Within PET-OMAD-S (machine-learned potential), Hg$_4$LaCd [P4/mmm] is found to have an average volume per atom of 24 A^3/atom. Within vdW-DF-cx, Ba4SbTe2I [I4/mmm] is found to have a formation energy from the elements of -1.8 eV atom⁻¹. Within DFT-PBEsol, La$_2$PtAg [P4/mmm] is found to have a product of resistivity and electron mean free path, averaged over directions of 9.006 10⁻¹⁶ Ω m², a product of resistivity and electron mean free path in the ab plane of 8.229 10⁻¹⁶ Ω m², a c-axis resistivity–mean free path product of 11.11 10⁻¹⁶ Ω m², an isotropic Poisson ratio (VRH) of 0.419, a polycrystalline P-wave velocity of 3.048 km/s and a speed of sound (shear waves, polycrystal) of 1.137 km/s. 10H-SiC [P3m1] (-0.5% biaxial strain in the (10-10) plane) was studied in GFN1-xTB (tight binding), where its average volume per atom equals 11 A^3/atom. Experiment gives unstrained SiC (P3m1) a volume of 10.34 Å³/atom (diffraction). VNi [P2$_1$/m] (-0.8% uniaxial strain along [010]) was studied in DFT (LDA), where its calculated E$_{gap}$ equals 0.0 eV. Within DFT-PBEsol, Sr2MgSe3 [Immm] (remark: doubtful) is found to have a m$_e$* of 0.19 m_0. Within r2SCAN+SOC, ordered Fe$_2$Al$_{0.5}$Ga$_{0.5}$B$_2$ [C2/m] is found to have an electronic DOS in a window of about ±0.4 eV centered on the Fermi energy of 0.228 states/eV per atom, a largest single-site spin moment (m$_{max}$) of 1.598 μB and a highest atom-resolved orbital moment m$_L$ in absolute value of 0.012 μB. Within HSE06+D3(BJ), beta-V$_2$O$_5$ is found to have a frequency of the lowest Γ-point optical mode (negative values denote imaginary frequencies) of 93.83 1/cm. Zn4SSe2Te [I-42m] was studied in AM05+U, where its elastic constant C$_{33}$ equals 85.87 GPa, its elastic constant C$_{44}$ equals 41.21 GPa, its isotropic Poisson ratio (VRH) equals 0.287, its polycrystalline P-wave velocity equals 4.322 km/s, its speed of sound (shear waves, polycrystal) equals 2.361 km/s and its Debye temperature derived from elastic moduli equals 278.8 K. SnPbSi [P3m1] (on the lattice of SnGeSi) was studied in DFT-PBEsol (remark: without LO-TO splitting), where its highest optical phonon frequency at Γ equals 513 1/cm. Ca$_4$GeTe$_5$ [I4] was studied in DFT-HSE06, where its formation energy from the elements equals -1.5 eV atom⁻¹. zincblende MgSe was studied in TPSSh, where its calculated E$_{gap}$ equals 3.5 eV. As measured, it has a band gap of 4.0 eV (zincblende). Within DFT-HSE06, Hg2CdZnTe4 [I-4] is found to have a calculated minimum direct energy gap of 0.817 eV. Sc$_2$ZrZn [P4/mmm] was studied in mBEEF (remark: doubtful), where its average electron speed at the Fermi level equals 2.335 10⁵ m/s. Ta$_2$Au$_2$In [I4/mmm] was studied in DFT-r2SCAN, where its average volume per atom equals 19 A^3/atom. Within DFT-r2SCAN, SrScAu$_2$Ga$_2$ [P$\bar{3}$m1] is found to have a calculated E$_{gap}$ of 0.0 eV.